Computed values

| compound | symmetry | lab value | theory | result |
|---|---|---|---|---|
| NbMoC | P4/nmm | - | MACE-MPA-0 (machine-learned potential) | elastic stiffness coefficient c44 116.8 GPa; Hill-averaged Poisson ratio 0.299; vL (polycrystal) 7.333 km s⁻¹; S-wave velocity of the polycrystalline material 3.926 km s⁻¹; elastic Debye temperature θD 553.1 K |
| tetragonal PbSn4S5 | I4/mmm | - | PET-OMAD-S (machine-learned potential) | elastic stiffness coefficient c44 11.15 GPa; Hill-averaged Poisson ratio 0.316; vL (polycrystal) 4.001 km s⁻¹; S-wave velocity of the polycrystalline material 2.075 km s⁻¹; elastic Debye temperature θD 239.6 K |
| tetragonal ordered MgSn0.5Si0.5N2 | I-4 | - | PET-OMat-S+D3(BJ) (machine-learned potential) | elastic stiffness coefficient c44 120.8 GPa |
| hexagonal boron phosphide | P6_3/mmc | BP (F-43m): Poisson's ratio 0.15 (polycrystal, derived from nanoindentation modulus and X-ray bulk modulus) | optB88-vdW | elastic stiffness coefficient c44 6.80 GPa; Hill-averaged Poisson ratio 0.228 |
| wurtzite indium phosphide | - | InP (F-43m): longitudinal speed of sound 4.99 km/s, transverse speed of sound 3.1 km/s; InP (cubic, F-43m): Debye temperature 420 K (300 K); InP (zinc blende, F-43m): microindentation hardness 430 kgf/mm² (20 g load, PMT-3 microhardness tester); InP (zincblende, F-43m): Poisson's ratio 0.37 (single crystal, 300 K, stress and strain within (111) plane, derived from measured elastic constants, ultrasound velocity) | CHGNet 0.3.0 (machine-learned potential) | elastic stiffness coefficient c44 13.30 GPa; Hill-averaged Poisson ratio 0.367; theoretical Vickers hardness (Hv, empirical model) 1.752 GPa; vL (polycrystal) 3.474 km s⁻¹; S-wave velocity of the polycrystalline material 1.591 km s⁻¹; elastic Debye temperature θD 179.3 K |
| β-Sn3N4 | P63/m | - | PET-OMat-S (machine-learned potential) | elastic stiffness coefficient c44 20.18 GPa |
| cubic NbCd3 | Pm-3m | - | GGA-PBE | elastic stiffness coefficient c44 61.95 GPa; Hill-averaged Poisson ratio 0.284; vL (polycrystal) 4.222 km s⁻¹; S-wave velocity of the polycrystalline material 2.318 km s⁻¹; elastic Debye temperature θD 283.2 K |
| wurtzite aluminum antimonide | P6_3mc | - | MACE-MPA-0 (machine-learned potential) | elastic stiffness coefficient c44 22.46 GPa |
| rhombohedral BaFe2TiO6 | R3 | - | rigid-ion Morse (force field) | elastic stiffness coefficient c44 50.71 GPa; Hill-averaged Poisson ratio 0.311; vL (polycrystal) 6.630 km s⁻¹; S-wave velocity of the polycrystalline material 3.475 km s⁻¹; elastic Debye temperature θD 507.3 K |
| Sn | Pm-3m | Sn (tetragonal, I41/amd): Poisson's ratio 0.33 (298 K) | GGA-PBE | elastic stiffness coefficient c44 3.95 GPa; Hill-averaged Poisson ratio 0.372 |
| Zn2NCl | P3m1 | - | PET-OMat-S (machine-learned potential) | elastic stiffness coefficient c44 3.81 GPa; Hill-averaged Poisson ratio 0.332 |
| rhombohedral RuCoSi4 | R-3m | - | PET-OMat-S (machine-learned potential) | elastic stiffness coefficient c44 67.81 GPa; Hill-averaged Poisson ratio 0.371; vL (polycrystal) 6.377 km s⁻¹; S-wave velocity of the polycrystalline material 2.885 km s⁻¹; elastic Debye temperature θD 401.4 K |
| NbP | I41md | C44 109 GPa (tetragonal non-centrosymmetric, single crystal, 77 K, ultrasound pulse-echo) | PET-OMAD-S (machine-learned potential) | elastic stiffness coefficient c44 91.16 GPa; Hill-averaged Poisson ratio 0.276; vL (polycrystal) 6.752 km s⁻¹; S-wave velocity of the polycrystalline material 3.757 km s⁻¹; elastic Debye temperature θD 498.8 K |
| ZrPI | P3m1 | - | PET-MAD-S 1.6+D3(BJ) (machine-learned potential) | elastic stiffness coefficient c44 10.90 GPa; Hill-averaged Poisson ratio 0.225 |
| tetragonal ordered W0.75Mo0.25Se3 | P4/mmm | - | PET-MAD-S 1.6 (machine-learned potential) | elastic stiffness coefficient c44 8.94 GPa |
| rhombohedral GdYPt2Pb2 | R3m | - | PET-OMat-S (machine-learned potential) | elastic stiffness coefficient c44 18.30 GPa; Hill-averaged Poisson ratio 0.415; vL (polycrystal) 2.965 km s⁻¹; S-wave velocity of the polycrystalline material 1.131 km s⁻¹; elastic Debye temperature θD 129.1 K |
| BaCaNb2O6 | P4/mmm | - | MACE-MPA-0 (machine-learned potential) | elastic stiffness coefficient c44 38.68 GPa; Hill-averaged Poisson ratio 0.334; vL (polycrystal) 6.763 km s⁻¹; S-wave velocity of the polycrystalline material 3.376 km s⁻¹; elastic Debye temperature θD 471.2 K |
| tetragonal Mg3PdCo8 | P-4m2 | - | EAM (force field) | elastic stiffness coefficient c44 57.04 GPa |
| HfSi3C4 | P3m1 | - | PET-OMat-S (machine-learned potential) | elastic stiffness coefficient c44 13.45 GPa; Hill-averaged Poisson ratio 0.346 |
| Cr3TiSi4 | R3 | - | MACE-MPA-0 (machine-learned potential) | elastic stiffness coefficient c44 85.63 GPa |
| tetragonal Ba2VTaO6 | P4/mmm | - | MACE-MPA-0 (machine-learned potential) | elastic stiffness coefficient c44 84.38 GPa |
| tetragonal ordered In0.5Ga0.5Te | P4/mmm | - | PET-OMAD-S (machine-learned potential) | elastic stiffness coefficient c44 16.88 GPa; Hill-averaged Poisson ratio 0.331; vL (polycrystal) 3.318 km s⁻¹; S-wave velocity of the polycrystalline material 1.666 km s⁻¹; elastic Debye temperature θD 185.8 K |
| rhombohedral ordered ZnSe0.4Te0.6 | R3m | - | PET-OMat-S (machine-learned potential) | elastic stiffness coefficient c44 19.36 GPa |
| rhombohedral PbTiI6 | R3 | - | PET-OMat-S+D3(BJ) (machine-learned potential) | elastic stiffness coefficient c44 6.96 GPa; Hill-averaged Poisson ratio 0.263 |